Calculated properties

According to HSE06, trigonal Sn2HfCa3N6 (space group P-3m1) has a least vertical distance from the electrons' band to the next, near its edge, in HSE06, up to 5 eV of 1.77 eV and a limited density-of-states mass of the electrons in HSE06 of 1.22 mₑ.
According to vdW-DF-cx, ZrSe2S (space group P21/m) has a density of 5.30 g/cm³ and an energy above competing phases of -14 meV/atom.
According to r2SCAN, trigonal Sn7Al2Pt3Lu10Ce2O42 (space group P-3m1) has a density of 8.71 g/cm³, an energy above competing phases of 47 meV/atom and a cohesive energy of 6.03 eV/atom.
According to a fit to the RPA's screening (on r2SCAN's bands), Cs4Te2Se3S (space group P1) has an inverse range of the screening of 1.13 Å⁻¹.
According to r2SCAN, orthorhombic potassium triselenide (space group Cmce) has a shear modulus of 19 GPa and a Young's modulus of 47 GPa.
At the r2SCAN level, monoclinic Si2TeS3 (space group C2) shows a shear modulus of 18 GPa and a Young's modulus of 44 GPa.
At the HSE06 level, rhombohedral AlGaGe2Si4Te2 (space group R3m) shows a theoretical band gap of 1.31 eV.
At the linear response in r2SCAN level, orthorhombic Zr2Sc (space group Cmcm) shows an electron-phonon coupling λ of 0.43.
At the r2SCAN+rVV10 level, tetragonal SnTl4Te3 (space group I4/mcm) shows a volume of 31.7 Å³ per atom. In experiments on it, the volume is 31.84 Å³/atom (diffraction).
At the Boltzmann equation in r2SCAN level, orthorhombic ZnMg2F6 (space group Cmmm) (temperature: 300) shows a mean lattice thermal conductivity in r2SCAN at 300 K of 9.4 W/(m K), a lattice thermal conductivity in its worst direction at 300 K by the Boltzmann equation in r2SCAN of 6.09 W/(m K), a ratio of the best direction's lattice thermal conductivity to the worst's at 300 K by the Boltzmann equation in r2SCAN of 2.22, a mean width of the phonons, as a share of their frequency, at 300 K by the Boltzmann equation in r2SCAN of 1.90 % and a share of the lattice thermal conductivity that is tunnelling between modes at 300 K by the Boltzmann equation in r2SCAN of 8.00 %.
At the Boltzmann equation in r2SCAN+rVV10 level, tetragonal Sr2Ba2P2O (space group I4/mmm) shows a share of the lattice thermal conductivity that is tunnelling between modes at 300 K by the Boltzmann equation in r2SCAN of 9.45 %, a ratio of the best direction's lattice thermal conductivity to the worst's at 300 K by the Boltzmann equation in r2SCAN of 1.13, a lattice thermal conductivity in its worst direction at 300 K by the Boltzmann equation in r2SCAN of 1.84 W/(m K), a mean width of the phonons, as a share of their frequency, at 300 K by the Boltzmann equation in r2SCAN of 5.50 % and a mean lattice thermal conductivity in r2SCAN with dispersion forces at 300 K of 2 W/(m K).
According to PBEsol, Cs3Ag2 (space group C2/m) has a shear modulus of 3 GPa and a Young's modulus of 7 GPa.
According to r2SCAN, MnRuSn (space group P4/nmm) has a bulk modulus of 91 GPa.
According to r2SCAN, orthorhombic Al2HgAgSbTe3 (space group Pmm2) has a formation energy of -0.31 eV per atom.
According to r2SCAN, tetragonal AgLiB2S4 (space group I-4) has a magnetic moment of 0.00 μB per atom.
According to r2SCAN+rVV10, BaCdTe2 (space group Pnma) has a theoretical band gap of 1.63 eV.
According to HSE06, monoclinic Al3GaN4 (space group Pm) has a magnetic moment of 0.00 μB per atom.
At the perturbation theory (r2SCAN) level, Bi6TeO12 (space group R-3) (temperature: 900, bands: hse06, carriers: electrons, doping: 19) shows an electronic permittivity, as AMSET was given it of 5.5.
At the r2SCAN level, a (010) slab of orthorhombic HfCd3Na2O6 (space group Fddd) shows a surface energy of 0.78 J/m².
At the r2SCAN level, rhombohedral Re2FeNiBa4O12 (space group R-3m) shows a largest atomic moment of 3.66 μB, a magnetisation of 0.00 T, a size of the spin polarisation at Fermi level of 100 % and a lead of parallel spins over the best other order of -27 meV per magnetic atom.
According to DD-r2SCANH with spin-orbit coupling, YTiOF5 (space group I4mm) has an excess of the least direct gap over the band gap by DD-r2SCANH of 0.00 eV.
According to r2SCANh, monoclinic Au2AgNa3Se3 (space group C2/m) has a theoretical least direct gap of 2.96 eV, a theoretical band gap with spin-orbit coupling of 2.73 eV, a density of 5.61 g/cm³ and an energy above competing phases of 27 meV/atom.
According to r2SCAN+rVV10, Sr2Th2As3P (space group R-3m) (temperature: 300, grain: 50) has a lattice thermal conductivity in its best direction at 300 K by the Boltzmann equation in r2SCAN of 5.93 W/(m K), a mean lattice thermal conductivity with one isotope of each element at 300 K by the Boltzmann equation in r2SCAN of 5.47 W/(m K), a share of the heat-carrying phonons' scattering that is by four-phonon collisions at 300 K by the Boltzmann equation in r2SCAN of 5.1 %, a free path beyond which half of the heat is carried at 300 K by the Boltzmann equation in r2SCAN of 69.4 nm, a lattice thermal conductivity along a at 300 K by the Boltzmann equation in r2SCAN of 5.22 W/(m K) and a lattice thermal conductivity along b at 300 K by the Boltzmann equation in r2SCAN of 5.22 W/(m K).
According to r2SCAN+rVV10, PbIn2S4 (space group Pnma) has a shear modulus of 29 GPa and a Young's modulus of 77 GPa.
At the HSE06 level, tetragonal AlCdHgCuTe4 (space group I-4) shows a theoretical least direct gap of 1.41 eV.
At the r2SCAN, of the electrons alone, at long wavelengths level, monoclinic Pb2Te3 (space group C2/c) shows a birefringence of 0.475 and a refractive index of 4.371.
At the HSE06 level, tetragonal TiScSbO6 (space group P42nm) shows a magnetic moment of 0.00 μB per atom.
According to r2SCAN, orthorhombic Sn7GeO16 (space group Immm) has a volume of 11.7 Å³ per atom.
According to r2SCAN+rVV10, a (111) slab of cubic PbZr6Te (space group Pm-3) has a surface energy of 1.42 J/m².
According to r2SCAN, monoclinic Pt3Ir2P10 (space group Pc) has a bulk modulus of 197 GPa.
At the r2SCAN+rVV10 level, monoclinic ZnCdMgAs2 (space group P21/m) shows a shear modulus of 28 GPa and a Young's modulus of 73 GPa.
At the HSE06, of the electrons alone, at long wavelengths level, trigonal tellurium dioxide (space group P3121) shows a birefringence of 0.267 and a refractive index of 2.049. Experimentally, TeO2 (P41212) has a refractive index of 2.35. Experimentally, TeO2 (tellurite, Pbca) has a size of the birefringence of 0.35 (single crystal, at 671 nm).